HSE06+D3(BJ) predicts that TeOCl2 (#29) (remark: doubtful: it relaxed to a cell whose proportions differ from the given one's by over 8%) has a calculated band gap of 3.81 eV.
HSE06 predicts that Lu2Si2O7 (#12) has a calculated band gap of 6.54 eV. When it is measured, the optical gap is 7.15 eV (10 K, exciton peak in synchrotron VUV luminescence excitation).
rVV10 gives CaAl2S4 (#166) (applied [1-100]–[0001] shear of +3%) a calculated band gap of 1.43 eV. As measured, CaAl2S4 (Fddd) has an optical gap of 4.83 eV (at 13 K, by optical absorption, on a single crystal).
HISS gives Ti3Nb3Au2 (R32) a calculated band gap of 0.00 eV.
SCAN+rVV10 predicts that Cd5HgS4Se2 (#164) has a calculated band gap of 0.00 eV.
HSE06 predicts that MgZn2SSe2 (Cmc21) has a calculated band gap of 3.08 eV.
HISS+SOC predicts that LaCO3F (#189) (applied [0001]–[11-20] shear of +2.4%) has a calculated band gap of 7.84 eV.
r2SCAN gives ZrGa2-type TiAl2 (biaxially strained by -3% in the (100) plane) a calculated band gap of 0.00 eV.
r2SCAN gives Cu2HgSnSe3Te (Cm) a calculated band gap of 0.00 eV.
B1WC gives Ag2CdSiS4 (#31) (biaxially strained by +0.8% in the (010) plane) a calculated band gap of 2.11 eV. When unstrained Ag2CdSiS4 (Pmn21) is measured, the band gap is 2.56 eV (powder, diffuse reflectance).
SCAN+rVV10 predicts that KLaS2 (#166) has a calculated band gap of 2.98 eV. When KLaS2 (R-3m) is measured, the optical gap is 3.82 eV (at room temperature, from the photoluminescence excitation spectrum, on a lightly Eu-doped single crystal).
TASK predicts that AlCo3Pt2 (P2/m) has a calculated band gap of 0.00 eV.
HSE06 predicts that layered perovskite Rb2MgF4 has a calculated band gap of 8.45 eV.
r2SCAN gives RbK3Na2As2 (#156) (uniaxial strain ∥ [11-20]: -2%) a calculated band gap of 0.56 eV.
BLYP gives MoV5 (Cmmm) a calculated band gap of 0.00 eV.
HSE06 predicts that CsK2Ac3Te6 (#12) has a calculated band gap of 2.58 eV.
PBEsol+DMFT predicts that Pd2Au (#15) has a calculated band gap of 0.00 eV.
HSE06 predicts that Al2AsSb (P3m1) (+0.5% biaxial strain in the (0001) plane) has a calculated band gap of 0.93 eV.
HSEsol gives La2O2Se (P-3m1) (at 1 GPa) a calculated band gap of 3.27 eV.
rev-vdW-DF2 predicts that LaAgCdSb2 (P3m1) has a calculated band gap of 0.29 eV.
HSE12s predicts that Ti6MoWGe4 (#12) has a calculated band gap of 0.00 eV.
r2SCAN+D3(BJ) predicts that orthorhombic ZnCu2SiS4 has a calculated band gap of 1.87 eV. When it is measured, the band gap is 3.04 eV (orthorhombic, wurtzite-derived).
r2SCAN+rVV10 gives ordered Nb0.5Ta0.5Al (#65) a calculated band gap of 0.00 eV.
HISS+SOC predicts that BaSrMgAs2 (#36) (under 1.5 GPa pressure) has a calculated band gap of 1.64 eV.
HSE06 predicts that WTi2VC4 (#25) has a calculated band gap of 0.00 eV.
RS-DDH predicts that ZrS2 (P63mc) has a calculated band gap of 1.82 eV. When ZrS2 (P-3m1) is measured, the band gap is 1.82 eV.
evGW0@r2SCAN gives Pb2Hg4Se3S3 (#1) (biaxially strained by +1% in the (001) plane) a calculated band gap of 2.09 eV.
HSE06 predicts that NaLiSc2Te4 (#82) has a calculated band gap of 2.73 eV.
r2SCAN+D3(BJ) gives Ba5Bi2O2 (#123) a calculated band gap of 0.47 eV.
HSE06 gives LuAl (Pm-3m) a calculated band gap of 0.00 eV.
r2SCAN gives SrAlInSnO6 (R3) a calculated band gap of 2.71 eV.
HISS gives Na2LiN9 (#12) a calculated band gap of 5.73 eV.